Calculated properties

hexagonal zirconium monosulfide (ZrS) in P-6m2, #187 (fixed TiS cell) was studied in optB88-vdW, where its electronic DOS in a window of about ±0.2 eV centered on the Fermi energy equals 0.196 states/eV per atom and its average Fermi velocity equals 2.844 10⁵ m/s.
Within DFT-LDA, rock-salt niobium(IV) carbide in Fm-3m, #225 is found to have an atomic volume of 11.0 Å^3/atom. When NbC (Fm-3m) is measured, the volume is 11.16 Å³/atom (diffraction).